We ran HSE06 on wurtz-stannite Cu$_{2}$MgSiSe$_{4}$ ((010)-plane biaxial strain: +4.5%) and found that its theoretical band gap is 1.75 eV.
When Ti$_{2}$LaKO$_{6}$ [Fm$\bar{3}$m, no. 225] is calculated with B3LYP, the theoretical smallest direct gap is 3.651 eV.
We ran r2SCAN on Li$_{2}$O [Pnma, no. 62] ((100)-plane biaxial strain: +1.5%) and found that its volume is 7.8 Å³ per atom. When unstrained Li2O (Fm-3m) is measured, the volume is 8.22 Å³/atom (diffraction).
When Ga$_{2}$CuFe [P4/mmm, no. 123] is calculated with SevenNet-0 (machine-learned potential), the volume is 13.0 Å³ per atom.